Computed values

Formula; Symmetry; System; Theory; Remark; Result; measured
orthorhombic Al2CoNi; Pmma; +2% biaxial strain in the (010) plane; EAM (force field); -; "energy relative to the unstrained cell 7.697 meV/atom; mean in-plane stress, positive in tension 5.569 GPa"; -
C6H6IP; P21/m; -0.8% uniaxial strain along [010]; HSE03; -; theoretical smallest direct gap 3.622 eV; -
cubic InNi3; Pm-3m; +5.4% shear strain between [110] and [001]; LDA; -; net magnetic moment 0.15 μB per atom; -
tetragonal AlGaSe2; I4/mcm; -; MN12-SX; -; theoretical band gap 1.22 eV; -
trigonal CuP2ScSe6; P-31c; -; HSE06+D3(BJ); -; theoretical smallest direct gap 1.876 eV; -
orthorhombic AuInS2; Pna2_1; -; RS-DDH; -; "theoretical smallest direct gap 2.804 eV; median energy of the optical transitions 5.948 eV"; -
monoclinic BrInSe; P2_1/m; -; SCAN; doubtful: it includes the strain energy of another functional's geometry; energy relative to the P63mc structure 9.47 meV/atom; -
cubic Al4Co3Ni; Im-3m; on the lattice of Co3PtAl4; PBEsol; -; theoretical band gap 0.00 eV; -
hexagonal Au4PtSr; P-6m2; -; r2SCAN; -; volume 21.0 Å³ per atom; -
tetragonal CoMnSi2Zr; I-4m2; -; LDA; -; "density of states within about 0.2 eV of the Fermi level 0.775 states/eV per atom; largest spin moment on one atom 0.000 μB"; -
MoW3Te8; Imm2; -1% biaxial strain in the (010) plane; rev-vdW-DF2; -; "energy relative to the unstrained cell 2.546 meV/atom; mean in-plane stress, positive in tension -1.585 GPa"; -
SnSiO3; R3m; -; PBEsol; -; formation energy -1.91 eV per atom; -
triclinic C14H16Ag2N6O8; P-1; -; r²SCAN+D3(BJ); -; "lattice constant b 7.982 Å; lattice constant c 8.785 Å; density 2.257 g/cm³; mean distance to the nearest neighbour 1.196 Å; shortest distance from N to its first shell of neighbours 1.246 Å; longest distance from N to its first shell of neighbours 1.379 Å"; a = 8.076, b = 8.084, c = 8.808 Å (153 K, on the paper's own axes)
rhombohedral AsCsI6Li2; R-3; -; HSE06; -; theoretical band gap 3.38 eV; -
monoclinic Au3CuRe; C2/c; -3% biaxial strain in the (100) plane; PBEsol; doubtful: the cells may differ in a second way, such as a distortion that only some of them made, so their differences needn't come from the stated change; net magnetic moment 0.21 μB per atom; -
monoclinic CoF2H4O2; C2/m; -; PBE0-1/3; -; net magnetic moment 0.33 μB per atom; -
trigonal Ba3MgSe9Ta2; P-3m1; -; HSE06; -; volume 27.2 Å³ per atom; -
tetragonal CuInSiTe4; I-4; -; PBEsol+D3(BJ); -; "shear modulus (Hill average) 17.42 GPa; Young's modulus (Hill average) 45.54 GPa; elastic constant C11 59.80 GPa; elastic constant C12 21.51 GPa; elastic constant C13 35.53 GPa"; -
orthorhombic AlFeIrNi; Pmmm; -; PET-OMat-S (machine-learned potential); -; bulk modulus 188 GPa; -
tetragonal Ga4PdSc5; P4/mmm; -; PBEsol; -; "elastic constant C33 112.4 GPa; elastic constant C44 67.56 GPa; Poisson's ratio (Hill average) 0.310; longitudinal speed of sound in a polycrystal 5.054 km/s; transverse speed of sound in a polycrystal 2.651 km/s; elastic Debye temperature 336.7 K"; -
rhombohedral As2AuK4Rb; R-3m; -; r2SCAN; -; volume 32.4 Å³ per atom; -
tetragonal Ca6O2SiSn; P4/mmm; +1.2% biaxial strain in the (110) plane; r2SCAN; -; volume 22.1 Å³ per atom; -
cubic Mn3Ga; Fm-3m; at 1.5 GPa; r2SCAN; doubtful: the cell isn't fully relaxed; theoretical band gap 0.00 eV; Mn3Ga (tetragonal DO22, I4/mmm) at ambient pressure: band gap = 0 eV (a metal, no gap)
tetragonal Cs2F5KOSn; I4mm; -; SevenNet-l3i5+D3(BJ) (machine-learned potential); without LO-TO splitting; highest zone-center phonon frequency 690 cm⁻¹; -
trigonal BiF6In; P3; -; optPBE-vdW; doubtful: it includes the strain energy of another functional's geometry; energy relative to the R-3 order 2.303 meV/atom; -
rhombohedral AlO3Y; R-3c; -; HSE06; -; formation energy -3.50 eV per atom; AlO3Y (perovskite, Pnma): formation enthalpy = -1813.4 kJ/mol (298 K)
CoCu8; I4/mmm; -; PBEsol; -; net magnetic moment 0.12 μB per atom; -
monoclinic N6Ta5Zr3; C2/m; -; r2SCAN; -; volume 12.5 Å³ per atom; -
orthorhombic tridymite (O2Si); C222_1; +1% uniaxial strain along [100]; MS-B86bl; doubtful; hole mass (harmonic mean over directions) 2.071 m_e; -
C15 ZrCr2; Fd-3m; -; PBEsol; without LO-TO splitting; highest zone-center phonon frequency 349 cm⁻¹; -
SrLiSn; P-6m2; -; HSE06; -; volume 28.5 Å³ per atom; -
Sc5GaTe4; I4/m; at 0.5 GPa; BEEF-vdW; -; volume 25.1 Å³ per atom; -